Calculated properties

| formula | symmetry | system | method | remark | computed smallest direct gap [eV] | expt. |
|---|---|---|---|---|---|---|
| GeTiO4 | P312 | -0.5% biaxial strain in the (0001) plane | WC | - | 4.083 | - |
| ZnSnO3 | C2/m | +3% uniaxial strain along [001] | HSE06@PBE | - | 2.818 | unstrained ZnSnO3 (R-3): band gap 3.7 eV (powder, optical absorption) |
| Ge2NF | Aem2 | at 1.5 GPa | PBE0@PBE | - | 2.136 | - |
| TaNbO5 | Pmn21 | +1.5% biaxial strain in the (010) plane | DFT-PBEsol | - | 2.552 | - |
| W2S3Se | Cm | - | PBE0@PBE | - | 2.679 | - |
| rutile GeO2 | P42/mnm | at 9 GPa | DFT-PBEsol | - | 2.009 | GeO2 (rutile, P42/mnm) at ambient pressure: band gap 4.68 eV (10 K, optical absorption) |
| WMoO6 | Pmm2 | -4.5% biaxial strain in the (001) plane, other dimensions held | DFT (LDA) | doubtful: the gap is so narrow that the bands may be crossed or inverted | 0.339 | - |
| sinoite (disilicon dinitride oxide) | - | +2% uniaxial strain along [001] | HSE06@PBE | - | 6.352 | - |
| SnSi3Ge4 | P-43m | +1% biaxial strain in the (001) plane | HSE06@PBE | - | 0.635 | - |
| Pb2ZrTiO6 (PZT 50/50) | R3m | - | TASK | - | 3.692 | - |
| wurtzite indium nitride | P63mc | -1.5% uniaxial strain along [0001] | DFT (LDA) | doubtful: the gap is so narrow that the bands may be crossed or inverted | 0.038 | unstrained InN (P63mc): band gap 0.7 eV (approximate) |
| α-lithium oxide | - | at 16 GPa | GW (G0W0@LDA) | - | 9.532 | - |
| ScYAl2O6 | R32 | - | HSEsol | - | 5.838 | - |
| Cs2Ge2Cl3Br3 | Cm | at 1 GPa | DFT-PBE | - | 0.954 | - |
| Ga2SeS | Pmn21 | - | WC | - | 1.602 | - |
| B1 lead telluride | - | at 1 GPa | HSE06@PBE | - | 0.938 | PbTe (rocksalt, Fm-3m) at ambient pressure: smallest direct gap 0.32 eV (300 K) |
| Si5P6O25 | R-3 | +3.6% biaxial strain in the (0001) plane, other dimensions held | DFT-PBEsol | - | 4.811 | - |
| tetragonal perovskite barium titanate | - | +2.4% biaxial strain in the (100) plane, other dimensions held | HSEsol | - | 3.691 | unstrained BaTiO3 (P4mm): smallest direct gap 3.05 eV (298 K, optical absorption) |
| GeS2 (germanium disulfide) | P42/nmc | - | HSE06@PBE | - | 2.298 | - |
| β-sodium disulfide | - | +1% biaxial strain in the (0001) plane | HSE06@PBE | - | 2.349 | - |
| Ge3Si5 | Amm2 | +1.5% biaxial strain in the (001) plane | GW (G0W0@PBE) | - | 0.819 | - |
| wurtzite AlSb | P63mc | - | HSE06@PBE | - | 1.588 | AlSb (zincblende, F-43m): smallest direct gap 2.22 eV |
| Sc2GaAlO6 | P-6m2 | - | GW (G0W0@PBE) | - | 5.306 | - |
| AlSi2NbO8 | I-4m2 | - | DFT (r2SCAN) | - | 3.880 | - |